First-principles data

DFT-LDA predicts that Co2N (Pnnm) (remark: without LO-TO splitting) has a maximum zone-center phonon frequency (no LO-TO splitting) of 669 1/cm. DFT (PBEsol) gives HfZrAs2S2 (Imm2, #44) a lowest ω_opt(Γ) (< 0 if imaginary) of 107.1 1/cm. DFT (PBEsol) predicts that lithium hexafluorotitanate (Li2TiF6) (P-31m, #162) (strained +1.12% in shear between [0001] and [1-100]) (remark: without LO-TO splitting) has a maximum zone-center phonon frequency (no LO-TO splitting) of 592 1/cm. r2SCAN meta-GGA gives Rb2VCl3F (Immm, #71) (uniaxially strained by +1.6% along [001]) (remark: not the ground state) a maximum atom-resolved spin moment of 2.407 Bohr magnetons, a strain energy per atom of 0.918 meV/atom and a uniaxial stress (tension positive) of 0.706 GPa. r2SCAN meta-GGA gives 4H-germanium (input structure in space group P63/mmc) a theoretical density of 5.289 g/cc, a mean distance to the closest neighbouring atom of 2.452 angstrom, a lattice parameter along the a axis of 4.004 angstrom, a c-axis lattice parameter of 13.14 angstrom and a shortest distance between germanium and a neighbouring atom of 2.450 angstrom. As measured, Ge (P63/mmc) has a = 3.99, c = 13.107 Å (4-layer polytype, powder X-ray diffraction refinement). As measured, Ge (Fd-3m) has a density of 5.323 g/cm³ (at STP). HSE06 hybrid DFT gives SnMo3Se8 (R-3, #148) a cell volume per atom of 21.6 A^3/atom. r2SCAN meta-GGA gives NiAs-type barium oxide a κ_l,avg (300 K) of 4.719 W/mK, a κ_L (⊥ c, 300 K) of 4.443 W/mK, a lattice thermal conductivity κ_L along c at 300 K of 5.271 W/mK and a mean phonon thermal conductivity κ_ph at 300 K, excluding phonon-isotope scattering of 4.731 W/mK. Experimentally, BaO (Fm-3m) has a thermal conductivity of 2.3 W/(m K) (300 K) and a thermal conductivity of 3 W/(m K) (ceramic, 298 K). PET-OMat-S (machine-learned potential) gives InGa3AlSb5 (Imm2, #44) an E_form of -0.13 eV/atom.